Simulation summary

crystal & symmetry & system & functional & remark & result & expt. \\
\hline
ZrTe$_2$ & P$\bar{3}$m1, No. 164 & -0.75% biaxial strain parallel to (0001) & r²SCAN & - & density of states within about 0.2 eV of the Fermi level 0.288 states/eV per atom; mean Fermi velocity 5.364 10⁵ m/s & - \\
Co3Sn2S2 & R-3m & - & GGA-PBE & - & lattice constant a 5.388 Å; lattice constant c 13.17 Å; density 7.198 g/cm³; mean distance to the nearest neighbour 2.316 Å; shortest distance from Sn to its first shell of neighbours 2.690 Å; longest distance from Sn to its first shell of neighbours 2.882 Å & a = 5.368, c = 13.183 Å (shandite, single crystal, hexagonal setting, diffraction), density = 7.25 g/cm³ (rhombohedral, 298 K, calculated from X-ray cell) \\
ZrTa$_3$Si$_4$ & Pmm2, No. 25 & - & GGA-PBE & doubtful: it includes the strain energy of another functional's geometry & energy of formation -0.30 eV per atom & - \\
ordered W$_{0.5}$Mo$_{0.5}$SSe & Cm, No. 8 & +1% biaxial strain parallel to (100) & DFT-LDA & - & volume 18.8 Å³ per atom & - \\
TiNi$_4$As$_2$ & P4$_2$/mnm, No. 136 & -1.5% uniaxial deformation along [110] & MACE-MPA-0 (machine-learned potential) & - & volume 13.0 Å³ per atom & - \\
TaZrN2 & P3m1 & at 6 GPa & GGA-PBE & - & volume 13.8 Å³ per atom & - \\
Li$_2$HfMoO$_6$ & C2, No. 5 & -2.4% biaxial strain parallel to (010) & PET-OMAD-S (machine-learned potential) & - & volume 11.6 Å³ per atom & - \\
ordered Hf$_{0.5}$Ti$_{0.5}$O$_2$ & Pc, No. 7 & - & HSE & - & calculated band gap 4.83 eV & Hf0.5Ti0.5O2 (orthorhombic, Pbcn): optical gap = 3.42 eV (film, annealed, indirect allowed transition, XPS Hf:Ti 0.38:0.62, optical absorption) \\
Mo$_5$Ge$_3$ & I4/mcm, No. 140 & +1.6% biaxial strain parallel to (001) & PET-MAD-S 1.6 (machine-learned potential) & - & volume 15.3 Å³ per atom & - \\
c-BN & - & - & GW (G₀W₀@LDA) & - & calculated band gap 6.22 eV & band gap = 6.17 eV (zincblende) \\
IrAl & R$\bar{3}$m, No. 166 & - & r²SCAN & doubtful: it includes the strain energy of another functional's geometry & energy of formation -0.66 eV per atom & IrAl (Pm-3m): formation enthalpy = -185 kJ/mol (give or take 0.018, by direct synthesis calorimetry) \\
IrCo$_2$Ni & P3m1, No. 156 & - & MACE-MPA-0 (machine-learned potential) & - & energy of formation 0.06 eV per atom & - \\
Au$_3$CuSn$_4$ & C2/m, No. 12 & - & r²SCAN & - & shortest distance from Au to its first shell of neighbours 2.615 Å; longest distance from Au to its first shell of neighbours 2.926 Å & - \\
Ga$_6$Se$_7$ & P2$_1$/m, No. 11 & +0.5% biaxial strain parallel to (001) & GGA-PBEsol & - & lattice constant a 8.828 Å; lattice constant b 3.844 Å; lattice constant c 16.52 Å; density 5.842 g/cm³; mean distance to the nearest neighbour 2.546 Å; shortest distance from Se to its first shell of neighbours 2.475 Å & - \\
ordered Mg$_{0.4}$Zn$_{0.6}$O & R$\bar{3}$m, No. 166 & at 9 gigapascals & DFT-LDA & - & volume 8.8 Å³ per atom & - \\
LiCo2F6 & P42nm & - & PBE+U & - & volume 11.2 Å³ per atom & - \\
Mo$_2$WHfN$_4$ & C2/m, #12 & biaxial ε$_∥$ = +1%, (001) plane & GGA-PBE & - & volume 10.7 Å³ per atom & - \\
HfNiSi$_4$ & Amm2, No. 38 & at 4 gigapascals & WC & doubtful: it relaxed to a cell whose proportions differ from the given one's by over 8% & volume 13.7 Å³ per atom & - \\
TaNbN & P4/nmm & - & r²SCAN & doubtful: it includes the strain energy of another functional's geometry & energy of formation -0.83 eV per atom & - \\
VB$_2$ & P6$_3$/mmc, No. 194 & at 8 gigapascals & GGA-PBEsol & - & calculated band gap 0.00 eV & VB2 (P6/mmm) at ambient pressure: band gap = 0 eV (a metal, no gap) \\
Co$_{10}$Pd$_5$Ni & Pm, No. 6 & - & GGA-PBEsol & - & energy of formation 0.06 eV per atom & - \\
PtPdNi$_2$ & C2/m, No. 12 & -1% uniaxial deformation along [100] & BLYP & - & volume 14.1 Å³ per atom & - \\
TiWO$_5$ & I4mm, No. 107 & - & GGA-PBEsol & - & volume 17.4 Å³ per atom & - \\
ordered Ga$_{0.125}$Al$_{0.875}$As & P$\bar{4}$m2, No. 115 & +1% biaxial strain parallel to (001) & r²SCAN & - & lattice constant a 8.113 Å; lattice constant c 5.617 Å; density 3.853 g/cm³; mean distance to the nearest neighbour 2.466 Å; shortest distance from Al to its first shell of neighbours 2.465 Å; longest distance from Al to its first shell of neighbours 2.468 Å & - \\